Calculated properties

Crystal & Symmetry & Case & experiment & Theory & Remark & Highest phonon wavenumber at q = 0 (without LO–TO splitting) [cm^-1] \\
\hline
Al₂W & No. 225 & on the lattice of TaAl2 & - & DFT (PBE) & without LO-TO splitting & 243 \\
filled skutterudite Ru₄LaAs₁₂ & - & - & - & DFT (PBE) & without LO-TO splitting & 258 \\
zinc-blende SiGe & - & +2.4% biaxial strain in the (110) plane & Si0.5Ge0.5 (diamond-type random alloy, Fd-3m): highest zone-centre phonon = 490 cm⁻¹ (film, 300 K, Raman scattering) & GFN1-xTB (tight binding) & without LO-TO splitting & 322 \\
GaIn₂Se₃ & No. 164 & - & - & PET-OMAD-S (machine-learned potential) & without LO-TO splitting & 137 \\
Ti₂SiGe & No. 47 & -1.2% biaxial strain in the (100) plane & - & DFT (PBE) & without LO-TO splitting & 356 \\
Y₅N₃P₂ & No. 166 & - & - & PET-OMat-S (machine-learned potential) & without LO-TO splitting & 470 \\
delafossite InCuO₂ & No. 166 & +2.25% biaxial strain in the (11-20) plane, other dimensions held & unstrained InCuO2 (3-layer polytype, R-3m): highest zone-centre phonon = 678 cm⁻¹ (powder, Raman) & PET-OMAD-S (machine-learned potential) & without LO-TO splitting & 596 \\
wurtzite InP & No. 186 & -1.6% uniaxial strain along [1-100] & unstrained InP (zinc blende, F-43m): highest zone-centre phonon = 305 cm⁻¹ (single crystal, 300 K, Raman scattering) & Vashishta (force field) & without LO-TO splitting & 360 \\
GeHf5N8 & F-43m & - & - & PET-OMAD-S (machine-learned potential) & without LO-TO splitting & 809 \\
GaS & - & sheet, +4.8% biaxial strain in its plane & - & DFT (PBE) & without LO-TO splitting & 324 \\
WMoO₆ & No. 123 & +1% biaxial strain in the (001) plane & - & PET-OMat-S (machine-learned potential) & without LO-TO splitting & 910 \\
Zr₄Hf₃N₇ & No. 71 & - & - & PET-MAD-S 1.6 (machine-learned potential) & without LO-TO splitting & 504 \\
BaAlSiH & P3m1 & -2.4% biaxial strain in the (0001) plane, other dimensions held & - & PET-MAD-S 1.6 (machine-learned potential) & without LO-TO splitting & 1310 \\
TlCsF₂ & No. 123 & - & - & DFT (PBEsol) & without LO-TO splitting & 192 \\
InNi₆As & No. 123 & - & - & MACE-MPA-0 (machine-learned potential) & without LO-TO splitting & 241 \\
ZnMgSe₂ & No. 166 & - & - & DFT-LDA & doubtful; without LO-TO splitting & 282 \\
CdZn₂CaO₄ & No. 6 & - & - & SevenNet-0 (machine-learned potential) & without LO-TO splitting & 514 \\
Ga8Te2Se3S3 & P3m1 & - & - & PET-OMat-S+D3(BJ) (machine-learned potential) & without LO-TO splitting & 311 \\
SrMnNO2 & P4/mmm & - & - & PET-OMat-S (machine-learned potential) & without LO-TO splitting & 554 \\
NiFeVGe & No. 216 & - & - & SevenNet-l3i5 (machine-learned potential) & without LO-TO splitting & 220 \\
Cd₂SeTe & No. 156 & at 4 GPa & - & bond-order (force field) & without LO-TO splitting & 241 \\
SnSi₂Ge₃ & No. 156 & -0.5% uniaxial strain along [0001] & - & DFT-LDA & without LO-TO splitting & 395 \\
ZrTiNbN3 & P3m1 & - & - & PET-OMat-S (machine-learned potential) & without LO-TO splitting & 529 \\
SnZnAc₂ & No. 225 & +1% biaxial strain in the (001) plane, other dimensions held & - & r2SCAN meta-GGA & doubtful: differences from other cells or methods may come from unequal k-meshes, smearings or other settings; without LO-TO splitting & 107 \\
AlInYP₃ & No. 107 & - & - & PET-OMAD-S (machine-learned potential) & without LO-TO splitting & 319 \\
MgB₂H₈ & No. 164 & - & - & PBE+D3(BJ) & without LO-TO splitting & 2611 \\
ZrGeO₄ & No. 13 & - & ZrGeO4 (I41/a): highest zone-centre phonon = 802 cm⁻¹ (powder, Raman spectroscopy) & CHGNet 0.3.0 (machine-learned potential) & without LO-TO splitting & 848 \\
Y₂PF₃ & No. 65 & at 4 GPa & - & PET-MAD-S 1.6 (machine-learned potential) & without LO-TO splitting & 551 \\
GeBi₂Se₂Te₂ & No. 119 & - & - & PET-OMat-S (machine-learned potential) & without LO-TO splitting & 140 \\
GeSi₂O₆ & No. 5 & +2% uniaxial strain along [001], other dimensions held & - & PET-OMAD-S (machine-learned potential) & without LO-TO splitting & 1092 \\
Pd₃Co₂Fe₅ & No. 123 & - & - & MACE-MPA-0 (machine-learned potential) & without LO-TO splitting & 229 \\
HgNi & No. 221 & - & - & DFT (PBE) & without LO-TO splitting & 169 \\